formula  symmetry  system  method  remark  result  expt.
Nb3S4  P63/m, no. 176  Br_{S} (6-fold site), 4.17% Br doping  DFT (r2SCAN)  -  density of states within about 0.4 eV of the Fermi level 0.413 states/eV per atom  -
Zr7P4  P-1, no. 2  Se_{P} (site 4 of 4), 1/16 substitution  DFT-PBEsol  -  density of states within about 0.4 eV of the Fermi level 0.676 states/eV per atom  -
Ti6O  C2/m, no. 12  -  BLYP  -  density of states within about 0.4 eV of the Fermi level 0.948 states/eV per atom  -
Ti6CSb  R-3, no. 148  Pb_{Sb}, 1/4 substitution  DFT-PBEsol  -  density of states within about 0.4 eV of the Fermi level 0.881 states/eV per atom  -
SrScP  P4/nmm, no. 129  Cl_{P}, 1/8 substitution  r²SCAN+rVV10  -  density of states within about 0.4 eV of the Fermi level 0.758 states/eV per atom  -
PtAuAg2  Pmm2, no. 25  neutral V_{Ag} (next to 6 Ag, 4 Au and 2 Pt), simulation box of 32 atoms  HSEsol  -  density of states within about 0.4 eV of the Fermi level 0.274 states/eV per atom  -
YNiAl5  P4/mmm, no. 123  Hf_{Y}, 25% Hf doping  DFT (r2SCAN)  -  density of states within about 0.4 eV of the Fermi level 0.297 states/eV per atom  -
MnFe5Ni6  P4/mmm  -  DFT (LDA)  doubtful: the cells may be in different spin or electronic states, so their differences needn't come from the stated change  density of states within about 0.4 eV of the Fermi level 1.119 states/eV per atom; spin polarisation near the Fermi level -14.70 %; largest spin moment on one atom 2.539 μB  -
Hf2MnCo3  R-3m, no. 166  neutral V_{Hf}, simulation box of 24 atoms  hybrid DFT (HSE06)  -  density of states within about 0.4 eV of the Fermi level 0.448 states/eV per atom; spin polarisation near the Fermi level -5.68 %; net spin moment of the cell 25.86 μB; largest spin moment on one atom 3.417 μB  -
Ti3Mo13  Amm2, no. 38  neutral V_{Mo} (site 4 of 7), simulation box of 32 atoms  HSE12s  -  density of states within about 0.4 eV of the Fermi level 0.638 states/eV per atom  -
La2Zn2CdGa2  C2/m, no. 12  -  optB86b-vdW  -  density of states within about 0.4 eV of the Fermi level 0.601 states/eV per atom  -
L12 Ni3Fe  Pm-3m  -  WC  -  density of states within about 0.4 eV of the Fermi level 0.831 states/eV per atom; spin polarisation near the Fermi level -60.45 %; largest spin moment on one atom 2.841 μB  ordered moment = 2.75 μB (for Fe, neutron diffraction)
Sc8SiAs3Te4  R-3m, no. 166  neutral V_{As}, simulation box of 32 atoms  r²SCAN+SOC  -  density of states within about 0.4 eV of the Fermi level 0.451 states/eV per atom  -
Sc3In2Al  P4/mmm, no. 123  -  LAK  -  density of states within about 0.4 eV of the Fermi level 0.723 states/eV per atom  -
VMn2Zn  P4/mmm, no. 123  -  DFT-PBEsol  doubtful  density of states within about 0.4 eV of the Fermi level 0.607 states/eV per atom; spin polarisation near the Fermi level -42.42 %; largest spin moment on one atom 1.880 μB  -
VRh2Ga  I4/mmm, no. 139  -  DFT-PBEsol  -  density of states within about 0.4 eV of the Fermi level 0.878 states/eV per atom; spin polarisation near the Fermi level 17.60 %; largest spin moment on one atom 0.230 μB  -
Pt5Te  C2/m  -  DFT-PBEsol  -  density of states within about 0.4 eV of the Fermi level 0.877 states/eV per atom; shear modulus (Hill average) 37.90 GPa; Young's modulus (Hill average) 107.7 GPa; highest zone-centre vibration of the computed cell 161.6 cm⁻¹; Poisson's ratio (Hill average) 0.421; longitudinal speed of sound in a polycrystal 3.842 km/s  -
YAgAl  P3m1, no. 156  Mg_{Ag}, 1/18 substitution  AM05  -  density of states within about 0.4 eV of the Fermi level 0.630 states/eV per atom  -
La7Bi3N2  Cmmm, no. 65  -  DFT-PBEsol  -  density of states within about 0.4 eV of the Fermi level 0.792 states/eV per atom; shear modulus (Hill average) 32.06 GPa; Young's modulus (Hill average) 82.23 GPa; Poisson's ratio (Hill average) 0.282; longitudinal speed of sound in a polycrystal 3.546 km/s; transverse speed of sound in a polycrystal 1.953 km/s  -
Zr4Nb2C3N3  C2/m, no. 12  -  r²SCAN+rVV10  -  density of states within about 0.4 eV of the Fermi level 0.248 states/eV per atom  -
PtPdSi  Pm, no. 6  Ga_{Pt} (site 1 of 3), 1/12 substitution  DFT (LDA)  -  density of states within about 0.4 eV of the Fermi level 0.181 states/eV per atom  -
W  -  Pd_{W}, 1/32 substitution  DFT (r2SCAN)  -  density of states within about 0.4 eV of the Fermi level 0.478 states/eV per atom  -
InGaSe2  P4/mmm, no. 123  -  hybrid DFT (HSE06)  -  density of states within about 0.4 eV of the Fermi level 0.343 states/eV per atom  -
Zr4FeNi  I422, no. 97  Co_{Ni}, 1/4 substitution  HISS  doubtful: the cell isn't fully relaxed  density of states within about 0.4 eV of the Fermi level 0.581 states/eV per atom  -
Ca6Ag16N  Im-3m, no. 229  neutral Ca_{i}, simulation box of 46 atoms  r²SCAN+D4  -  density of states within about 0.4 eV of the Fermi level 0.357 states/eV per atom  -
4H-Ag  P63/mmc, no. 194  Sb_{Ag} (site 1 of 2), 1/36 substitution  r²SCAN+SOC  -  density of states within about 0.4 eV of the Fermi level 0.274 states/eV per atom  -
tetrataenite (NiFe)  -  Ge_{Fe}, 1/16 substitution  DFT (r2SCAN)  -  density of states within about 0.4 eV of the Fermi level 0.596 states/eV per atom; spin polarisation near the Fermi level -50.05 %; net spin moment of the cell 53.19 μB; largest spin moment on one atom 2.966 μB  -
Pd10CdNi  C2/m, no. 12  -  DFT (r2SCAN)  -  density of states within about 0.4 eV of the Fermi level 1.071 states/eV per atom; spin polarisation near the Fermi level -30.16 %; shear modulus (Hill average) 53.20 GPa; Young's modulus (Hill average) 144.6 GPa; largest spin moment on one atom 1.302 μB; energy of mixing from Pd5Ni and Pd5Cd in the C2/m structure 2.598 meV/atom  -
Nb2In  I4/mmm, no. 139  -  TM  -  density of states within about 0.4 eV of the Fermi level 0.882 states/eV per atom  -
La2PtZn3Ga4  P-4m2  neutral Pt vacancy, 40-atom cell  DFT (r2SCAN)  -  density of states within about 0.4 eV of the Fermi level 0.413 states/eV per atom  -
La3Pt2In3  P-62m, no. 189  -  DFT-PBEsol  -  density of states within about 0.4 eV of the Fermi level 0.646 states/eV per atom  -
Nb8C3N5  Amm2, no. 38  B_{C} (site 2 of 3), 1/6 substitution  DFT-PBEsol  -  density of states within about 0.4 eV of the Fermi level 0.477 states/eV per atom  -